- orthorhombic Ba2YGaTe5 (Cmc2_1): r2SCAN mass density 5.44 g/cm³, ΔE vs. competing phases 7 meV per atom, cohesive energy (E_coh) 4.04 eV/atom
- monoclinic YPd2In2 (P2_1/m): r2SCAN cell volume per atom 21 A^3/atom
- tetragonal LiScO2 (I4_1/amd), (101) surface: r2SCAN+rVV10 surface energy σ 1.2 J/m2
- orthorhombic La3BiTe2 (Cmmm): r2SCAN+rVV10 shear modulus 30 GPa, Young's modulus (Y) 76 GPa
- triclinic Bi28Mo2O47 (P1), nitrogen at the oxygen position (N_O): the study of a defect (r2SCAN, along one configuration coordinate) Huang–Rhys parameter S of the defect center 7.8, room-temperature linewidth of the acceptor emission band 0.39 eV
- hexagonal AgRhO2 (P6_3/mmc): r2SCAN+U+rVV10 E_form -0.8 eV/atom
- monoclinic Sr12BiCu12Sc11Se36 (C2/m): HSE06 calculated bandgap 1.7 eV
- hexagonal BaAuGa (P6_3/mmc), (0001) surface: LDA work function φ 2.2 eV
- orthorhombic YGeSi (Cmcm), (061) surface: r2SCAN surface energy σ 0.8 J/m2
- Co4Ni15Ge (P4/mmm), interstitial Mg: r2SCAN (remark: with one Co atom pushed out of its site, with the framework broken) interstitial magnesium binding energy -3.38 eV
- orthorhombic MgSnAsP (I2_12_12_1), chlorine in an interstitial position (Cl_i): the study of a defect (r2SCAN+rVV10, against HSE06's band edges) ΔE_f of the defect at midgap under optimal growth conditions for its formation 3.07 eV, interstitial formation energy at mid-gap (elemental reference) 0.34 eV
- orthorhombic Ti2Zn5Ge (Pbam), hydrogen in an interstitial position (H_i): r2SCAN net spin moment change of the simulation cell after inserting one hydrogen atom 0.00 Bohr magnetons
- W3Al2C (P4132): r2SCAN cell volume per atom 13 A^3/atom
- Mn3In2Cl8 (R-3m): r2SCAN+U+rVV10 calculated smallest direct gap 3.33 eV
- rhombohedral K2Sn2O3 (R-3m), (0001) surface: r2SCAN+rVV10 surface energy σ 0.4 J/m2
- hexagonal BaIn2O4 (P6_322): r2SCAN cell volume per atom 19 A^3/atom [experiment: BaIn2O4 (P21/c): volume 14.68 Å³/atom (diffraction)]
- monoclinic AgAuSe (C2/m), (20-1) surface: r2SCAN surface energy σ 0.4 J/m2
- Li2BrCl (P4/mmm): r2SCAN shear modulus 21 GPa, Young's modulus (Y) 51 GPa
- Dion–Jacobson perovskite RbSr2Nb3O10, neutral oxygen vacancy (V_O), O-rich growth conditions: r2SCAN ΔE_f 3.2 eV
- rhombohedral CdAlAsS (R3m): r2SCAN+rVV10 shear modulus 29 GPa, Young's modulus (Y) 77 GPa
- orthorhombic Au2GeTe2S (Cmc2_1): HSE06+D3 cell volume per atom 26 A^3/atom
- triclinic Ca8Ge7SbO24 (P-1): r2SCANh mass density 5.20 g/cm³, ΔE vs. competing phases 107 meV per atom
- tetragonal CaPtAl3 (I4mm), (100) surface: r2SCAN surface energy σ 1.3 J/m2
- K2Ti4O9 (C2/m): TASK excess of the minimum direct energy gap over E_g (DFT, TASK functional) 0.07 eV